Computed values

| crystal | symmetry | case | functional | cell volume per atom [Å^3/atom] | measured |
|---|---|---|---|---|---|
| NbVO5 | Cm | - | r²SCAN+D4 | 13.0 | - |
| CrO3 | Ama2 | - | DFT (r2SCAN) | 14.7 | volume = 14.71 Å³/atom (diffraction) |
| Li5AlO4 | Pbca | - | DFT (r2SCAN) | 9.2 | Li5AlO4 (Pmmn): volume = 9.35 Å³/atom (diffraction) |
| Ag2BaO4 | I41/amd | - | DFT (r2SCAN) | 17.2 | - |
| SnIrZr | P-62m, #189 | - | DFT (r2SCAN) | 19.3 | volume = 18.88 Å³/atom (diffraction) |
| Zr2InKO6 | P-1, #2 | - | r²SCAN+rVV10 | 15.9 | - |
| Co6YP4 | P-6m2, #187 | no spin | DFT (r2SCAN) | 11.6 | - |
| C1b AgMgAs | - | - | DFT-PBE | 21.2 | volume = 20.25 Å³/atom (diffraction) |
| TlAcSi | Imma, #74 | - | DFT (r2SCAN) | 28.3 | - |
| Hf2GeS6 | P-3m1, #164 | - | r²SCAN+rVV10 | 21.4 | - |
| Ba3Sc2O5Cl2 | I4/mmm | - | r²SCAN+rVV10 | 17.9 | - |
| NiNdSi | I41md, #109 | - | DFT (r2SCAN) | 19.4 | - |